First-principles data

| Compound | Space group | System | experimental value | Method | Calculated band gap [eV] |
|---|---|---|---|---|---|
| Sc₄AsTeSeS | Imma | ordered Imma structure with 50% unlike-atom pairs | - | HSE06 hybrid DFT | 0.00 |
| Pb₂CdSTe₂ | I4/mmm | - | - | HSE06 hybrid DFT | 0.54 |
| C₁₀H₆B₂F₄N₄ | C2/m | under an applied pressure of 2 GPa | - | GW (G0W0@r2SCAN) | 6.40 |
| InSb | P42/mnm | - | InSb (sphalerite, F-43m): band gap = 0.18 eV (at Γ) | HSE06 hybrid DFT | 0.35 |
| Sb₇GaP₂As₆ | Pmm2 | same cell size and shape as In₇GaP₂As₆ | - | DFT (PBEsol) | 0.00 |
| BaNi₂Si | R3m | - | - | r2SCAN+rVV10 | 0.00 |
| Ti₂Si₂O₇ | C2/m | ε_[010] = +1.5%, uniaxial | - | MS-B86bl | 0.00 |
| TaTe₂ | P-6m2 | - | TaTe2 (C2/m): band gap = 0 eV (metallic, no gap) | HSE06+D3(BJ) | 0.00 |
| UCu₅ | F-43m | - | band gap = 0 eV (a metal, no gap) | LDA+SOC | 0.00 |
| Ca₂Ti₂SnO₈ | C2/m | ε_[001] = -3%, uniaxial | - | r2SCAN meta-GGA | 3.50 |
| triclinic CuWO₄ | P-1 | under an applied pressure of 6 GPa | CuWO4 (triclinic, wolframite-related, P-1) at ambient pressure: band gap = 2.3 eV (300 K, optical absorption) | DFT (PBEsol) | 0.00 |
| Hf₉Pd₁₁ | I4/m | under an applied pressure of 4 GPa | - | DFT-LDA | 0.00 |